DFT results

CsLaCdTe3 in Cmcm, (010) surface; r²SCAN; surface energy: 0.2 J/m2
VCrC in P2$_{1}$2$_{1}$2; r²SCAN; volume: 10 Å³/atom
Zn2InGaO5 in P63/mmc; r²SCAN; net moment: 0.0 μB/atom
Si$_{2}$(CN$_{2}$)N$_{2}$ in Aea2; HSE06; calculated band gap: 5.8 eV
Cu$_{2}$NiSiO$_{5}$ in C2/c; r²SCAN+U; energy of formation: -1.5 eV/atom
Ca$_{2}$GaSbS$_{5}$(110) surface in Pnma; r²SCAN+rVV10; surface energy: 0.5 J/m2
ScMn$_{2}$BC in Cmcm; r²SCAN; volume: 11 Å³/atom
BiSe$_{2}$ in C2/m; HSE06; calculated least direct gap: 1.30 eV
C$_{4}$H$_{12}$NBr in P4/nmm; diffusion Monte Carlo on cohesion (with LDA's fixed nodes); cohesive energy by diffusion Monte Carlo: 3.90 eV per atom
ScFe$_{2}$Si$_{2}$(116) surface in I4/mmm; r²SCAN; work function: 4.3 eV
Hf$_{15}$SiO$_{32}$(001) surface in P$\bar{4}$m2, same orientation, cut at a different position; r²SCAN+rVV10; surface energy: 1.8 J/m2
Cs$_{2}$TlYBr$_{6}$ in Fm$\bar{3}$m; r²SCAN+rVV10; energy of formation: -1.9 eV/atom
ordered Mg$_{3.75}$Hg$_{0.25}$In in P4/mmm; HISS; calculated band gap by HISS: 0.00 eV
Au$_{2}$Bi$_{3}$ in P6$_{3}$/mmc; r²SCAN; bulk modulus: 76 GPa
KZnSb in P63/mmc; r²SCAN; energy of formation: -0.5 eV/atom
Cu$_{2}$MnI$_{4}$ in I$\bar{4}$2m; r²SCAN; density: 5.08 g/cm³; energy above competing phases: 26 meV/atom; cohesive energy: 2.74 eV/atom
NiZr$_{2}$N$_{2}$ in I4/mmm; r²SCAN; energy of formation: -1.6 eV/atom
Mn$_{2}$Be$_{3}$B$_{2}$ in C2/m; PBEsol+DMFT at 600 K with a fixed double counting, paramagnetic; paramagnet's gap by DMFT: 0.0 eV; mass enhancement by DMFT: 2.28; electronic heat capacity coefficient γ by DMFT, per formula unit: 28.2 mJ/(mol K²); largest instantaneous local moment along one axis by DMFT: 2.03 μB; lasting local moment by DMFT: 0.82 μB
BaMg$_{2}$Sb$_{2}$ in P$\bar{3}$m1; the RPA on the volume (on r²SCAN's orbitals); volume by the RPA: 31.72 Å³ per atom; vs measured: volume 31.92 Å³/atom (diffraction)
MnGaAl$_{2}$ in I4/mmm; r²SCAN; energy of formation: -0.2 eV/atom
Ca4Ni2RhC5 in C2/m, (111) surface, no spin; r²SCAN; surface energy: 1.0 J/m2
Fe2P in P-62m; r²SCAN; energy of formation: -0.3 eV/atom; vs measured: formation enthalpy -160.25 kJ/mol, or -0.55363 eV/atom (298 K)
Li$_{2}$Sc(HPO$_{4}$)(PO$_{4}$) in P2$_{1}$, (101) surface; r²SCAN; surface energy: 0.7 J/m2
GaTh$_{5}$Se$_{4}$ in I4/m; derived from the RPA on the volume (on r²SCAN's orbitals); mass of Th per volume by the RPA: 7.31 g/cm³